Simulation summary

When a neutral Al antisite on the As site (Al_As) (site 2 of 4) in ordered Ga0.4Al0.6P0.2As0.8 (space group Imm2) (30-site supercell) is calculated with OFR2 (remark: doubtful: the moment doesn't fit the electron count, so bands are partly filled on this k-mesh), the calculated maximum bandgap in the neighbourhood of the Fermi energy is 0.556 eV and the calculated energy gap between occupied and unoccupied states is 0.000 eV.
We ran vdW-DF3-opt2 on Ir substituting for Rh in ScRh2CoC (space group P4/mmm) (1 in 12) and found that its average DOS within approximately ±0.4 eV of the Fermi level is 0.417 states/eV per atom.
When an Y atom occupying a Ca lattice site (Y_Ca) in SrCaGe (space group P4/nmm) (on 1 of 8 sublattice sites) is calculated with rSCAN (remark: doubtful: the moment doesn't fit the electron count, so bands are partly filled on this k-mesh), the net spin magnetization integrated over the cell is 0.778 μ_B and the largest single-site spin moment (m_max) is 0.103 μ_B.
When a neutral vacancy on the In sublattice (V_In) in ZrCu9In2 (space group R-3m) (36 atoms per supercell, pure elements as reference) is calculated with r²SCAN+SOC (remark: doubtful: it includes the strain energy of another functional's geometry), the formation energy E_f is 1.54 eV.
When a B atom occupying a Si lattice site (B_Si) in TiSiC2 (space group P3m1) (on 1 of 9 sublattice sites) is calculated with AM05 (remark: doubtful), the net spin magnetization integrated over the cell is 0.000 μ_B and the largest single-site spin moment (m_max) is 0.000 μ_B.
When a Bi atom occupying a Nb lattice site (Bi_Nb) (site 1 of 2) in ordered NbW0.5Mo0.5S4 (space group Pm) (on 1 of 4 sublattice sites) is calculated with rev-vdW-DF2, the average DOS within approximately ±0.4 eV of the Fermi level is 0.402 states/eV per atom.
When a Ge atom occupying a Si lattice site (Ge_Si) in A15 Nb3Si (on 1 of 8 sublattice sites) is calculated with DFT-HSE06, the average DOS within approximately ±0.4 eV of the Fermi level is 0.840 states/eV per atom.
We ran HSE12s on the (010) surface of Cs2TlAs (space group P21/m) (9.9 Å film) and found that its calculated lowest direct bandgap is 0.890 eV.
When the (11-20) surface of MoNiCu (space group P-6m2) (6.1 Å film) is calculated with HISS, the calculated energy gap is 0.00 eV.
We ran rev-vdW-DF2 on ordered Sn0.5Ge0.5Se0.5Te0.5 (space group Pm) and found that its mean atomic volume is 27.9 Å^3/atom.
When a P atom occupying an Al lattice site (P_Al) in beta-silver aluminate (on 1 of 8 sublattice sites) is calculated with WC, the calculated maximum bandgap in the neighbourhood of the Fermi energy is 0.575 eV and the calculated energy gap between occupied and unoccupied states is 0.000 eV. In experiments on undoped AgAlO2 (Pna21), the band gap is 2.95 eV (powder).
When Y3AlInN5 (space group Imm2) is calculated with DFT-PBEsol, the CBM effective mass is 0.31 m_e.